{"compound": "tetragonal BaFe2As2", "space_group": "I4/mmm", "system": "+1.2% biaxial strain in the (001) plane", "method": "DFT-PBEsol", "volume [Å³ per atom]": 19.2, "experiment": "unstrained BaFe2As2 (I4/mmm): volume 20.43 Å³/atom (293 K, diffraction)"}
{"compound": "InGaAsSb", "space_group": "R3m", "method": "DFT-r2SCAN", "density of states within about 0.2 eV of the Fermi level [states/eV per atom]": 0.070}
{"compound": "ScAlPAs", "space_group": "No. 31", "method": "DFT-PBEsol", "remark": "without LO-TO splitting", "highest zone-center phonon frequency [cm⁻¹]": 407}
{"compound": "ZrWN2", "space_group": "No. 123", "method": "DFT-PBEsol", "density of states within about 0.2 eV of the Fermi level [states/eV per atom]": 0.508}
{"compound": "B2 MnPd", "space_group": "Pm-3m", "method": "DFT-r2SCAN", "remark": "not the ground state", "net magnetic moment [μB per atom]": 2.28}
{"compound": "yttrium monoaluminate", "space_group": "No. 155", "system": "at 8 GPa", "method": "DFT-PBEsol", "lattice constant a [Å]": 5.285, "lattice constant c [Å]": 13.46, "density [g/cm³]": 5.015, "mean distance to the nearest neighbour [Å]": 1.978, "shortest distance from Y to its first shell of neighbours [Å]": 2.107, "longest distance from Y to its first shell of neighbours [Å]": 2.359, "experiment": "YAlO3 (orthorhombic perovskite, Pnma) at ambient pressure: density 5.35 g/cm³"}
{"compound": "HfZrO4", "space_group": "P-4m2", "system": "+1% uniaxial strain along [110]", "method": "DFT-PBEsol", "energy relative to the unstrained cell [meV/atom]": 1.401, "uniaxial stress, positive in tension [GPa]": 4.413}
{"compound": "Ba2ZrHfO6", "space_group": "No. 123", "system": "on the lattice of Ba2ZrTiO6", "method": "DFT-PBEsol", "mean electron effective mass [electron masses]": 0.46}
{"compound": "SnAl2HfO6", "space_group": "P4/mmm", "method": "DFT-r2SCAN", "remark": "doubtful", "hole mass (harmonic mean over directions) [m_e]": 0.382}
{"compound": "In2NAs", "space_group": "P3m1", "system": "on the lattice of In2NP", "method": "DFT (LDA)", "remark": "without LO-TO splitting", "highest zone-center phonon frequency [cm⁻¹]": 517}
{"compound": "ordered Mg0.5Zn0.5O", "space_group": "No. 156", "system": "-1.5% biaxial strain in the (0001) plane", "method": "DFT-PBE", "computed smallest direct gap [eV]": 1.762, "experiment": "Mg0.5Zn0.5O (alloy, P63mc): band gap 4.5 eV (film)"}
{"compound": "PbSnO2", "system": "sheet, +2% biaxial strain in its plane", "method": "PBE0@PBE", "computed band gap [eV]": 3.89}
{"compound": "ordered Na0.4Li0.6F", "space_group": "No. 139", "system": "+1.5% biaxial strain in the (001) plane", "method": "DFT-PBEsol", "mean electron effective mass [electron masses]": 0.78}
{"compound": "AgRu3", "space_group": "No. 221", "method": "DFT-PBEsol", "volume [Å³ per atom]": 14.1}
{"compound": "PtAu", "space_group": "No. 187", "system": "+1% uniaxial strain along [0001]", "method": "DFT-PBEsol", "density of states within about 0.2 eV of the Fermi level [states/eV per atom]": 0.503, "mean Fermi velocity [10⁵ m/s]": 7.346, "energy relative to the unstrained cell [meV/atom]": 1.214, "uniaxial stress, positive in tension [GPa]": 2.100}
{"compound": "CuSnF6", "space_group": "R-3", "system": "-1% uniaxial strain along [0001]", "method": "DFT-PBEsol", "computed band gap [eV]": 0.00}
{"compound": "Zr2NbN3", "space_group": "No. 187", "method": "DFT-PBE", "volume [Å³ per atom]": 11.8}
{"compound": "Ca2TaTiO6", "space_group": "No. 225", "method": "DFT-PBEsol", "density [g/cm³]": 5.582, "mean distance to the nearest neighbour [Å]": 2.114, "lattice constant a [Å]": 7.840, "mean distance from the Ca site to its 12 nearest neighbours [Å]": 2.772}
{"compound": "ordered ZnS0.5Se0.5", "space_group": "No. 156", "method": "rSCAN", "remark": "doubtful: it includes the strain energy of another functional's geometry", "formation energy [eV per atom]": -0.91}
{"compound": "Na4CuPdF8", "space_group": "No. 2", "system": "+1.6% biaxial strain in the (100) plane", "method": "DFT-HSE06", "largest spin moment on one atom [μB]": 0.815}
{"compound": "SrBaZr2O6", "space_group": "P4/mmm", "method": "PET-OMAD-S+D3(BJ) (machine-learned potential)", "volume [Å³ per atom]": 14.1}
{"compound": "chalcopyrite MgSiAs2", "space_group": "I-42d", "method": "DFT-r2SCAN", "computed band gap [eV]": 1.52, "experiment": "band gap 1.83 eV"}
{"compound": "ordered ZrGe0.75Sn0.25", "space_group": "No. 156", "system": "+1.2% biaxial strain in the (0001) plane", "method": "PET-OMat-S (machine-learned potential)", "volume [Å³ per atom]": 22.6}
{"compound": "ordered RuCl2.5Br0.5", "space_group": "No. 38", "system": "-1.5% biaxial strain in the (001) plane", "method": "PBE+D3(BJ)", "volume [Å³ per atom]": 22.6}
{"compound": "Cd2BiBr", "space_group": "P-6m2", "method": "DFT-PBE", "volume [Å³ per atom]": 30.5}
{"compound": "ditantalum carbide", "space_group": "No. 227", "method": "DFT-PBE", "remark": "doubtful: the average over energy may be far from the value at the Fermi level itself, and can even change the other way", "density of states within about 0.4 eV of the Fermi level [states/eV per atom]": 0.672}
{"compound": "BaMnSb2", "space_group": "No. 139", "system": "+2.4% biaxial strain in the (100) plane", "method": "DFT-PBEsol", "net magnetic moment [μB per atom]": 0.00}
{"compound": "HfMnIr2B2", "space_group": "No. 189", "method": "DFT-PBE", "formation energy [eV per atom]": -0.66}
{"compound": "In5PAs4", "space_group": "I-4m2", "method": "MACE-MPA-0 (machine-learned potential)", "formation energy [eV per atom]": -0.24}
{"compound": "IrCrO4", "space_group": "No. 65", "method": "DFT-PBE", "remark": "not the ground state", "density of states within about 0.4 eV of the Fermi level [states/eV per atom]": 0.468, "largest spin moment on one atom [μB]": 1.676}
{"compound": "titanium digermanide", "space_group": "No. 71", "method": "DFT-r2SCAN", "formation energy [eV per atom]": -0.23}
{"compound": "alpha-alane (aluminium hydride)", "system": "-1.6% biaxial strain in the (0001) plane", "method": "DFT-PBE", "remark": "doubtful", "hole mass (harmonic mean over directions) [m_e]": 1.492}